{"formula": "orthorhombic CuW₃", "sg": "Immm", "xc": "r²SCAN", "volume [Å³ per atom]": 15.0}
{"formula": "orthorhombic WTi₂Si₆", "sg": "C222", "xc": "LDA", "computed band gap [eV]": 0.00}
{"formula": "orthorhombic Hf₂N₂S", "sg": "Immm", "case": "-1.2% uniaxial strain along [010]", "xc": "LDA", "computed smallest direct gap [eV]": 1.961}
{"formula": "trigonal LuBaO₆I", "sg": "P312", "case": "+2% biaxial strain in the (0001) plane", "xc": "r²SCAN", "remark": "without LO-TO splitting", "highest zone-center phonon frequency [cm⁻¹]": 678}
{"formula": "HgZnSe2", "sg": "Pmc21", "xc": "mBJ", "hole mass (harmonic mean over directions) [m_e]": 0.333}
{"formula": "tetragonal ordered Hg₀.₂Cd₀.₈Se", "sg": "I4̄", "xc": "GGA-PBEsol", "lowest optical phonon at the zone centre (negative if imaginary) [cm⁻¹]": 34.56}
{"formula": "orthorhombic Y₄Se₃O₄", "sg": "Amm2", "xc": "MACE-MPA-0 (machine-learned potential)", "formation energy [eV per atom]": -2.91}
{"formula": "CdP2", "sg": "Pna21", "xc": "r²SCAN", "remark": "without LO-TO splitting", "highest zone-center phonon frequency [cm⁻¹]": 464, "experiment": "CdP2 (P43212): highest zone-centre phonon = 465.7 cm⁻¹ (single crystal, infrared reflectance)"}
{"formula": "orthorhombic Pt₂Ta", "sg": "Immm", "xc": "optB88-vdW", "density of states within about 0.2 eV of the Fermi level [states/eV per atom]": 0.560, "mean Fermi velocity [10⁵ m/s]": 5.762}
{"formula": "tetragonal SnZnCdSe₄", "sg": "I4̄", "xc": "r2SCAN0", "computed smallest direct gap [eV]": 2.781}
{"formula": "Mo", "sg": "Fd-3m", "xc": "rSCAN", "density of states within about 0.2 eV of the Fermi level [states/eV per atom]": 1.373}
{"formula": "kesterite-type ZnCu₂GeTe₄", "case": "+2% uniaxial strain along [100], other dimensions held", "xc": "r2SCAN+D3(BJ)-ATM", "energy relative to the unstrained cell [meV/atom]": 2.617, "uniaxial stress, positive in tension [GPa]": 1.546}
{"formula": "tetragonal Ni₂MoVZr₂Hf₂", "sg": "I4mm", "xc": "BEEF-vdW", "density of states within about 0.4 eV of the Fermi level [states/eV per atom]": 1.025, "spin polarisation near the Fermi level [%]": -10.54, "largest spin moment on one atom [μB]": 1.448}
{"formula": "Heusler AlNi₂Hf", "xc": "optB88-vdW", "computed band gap [eV]": 0.00, "experiment": "band gap = 0 eV (Heusler, a metal, no gap)"}
{"formula": "AlGaNb2O8", "sg": "Cm", "xc": "r2SCAN+D3(BJ)", "mean electronic relative permittivity": 4.054, "long-wavelength refractive index (mean over directions)": 2.013}
{"formula": "CsRbK2Br4", "sg": "P2/m", "xc": "PET-OMat-S+D3(BJ) (machine-learned potential)", "bulk modulus [GPa]": 14}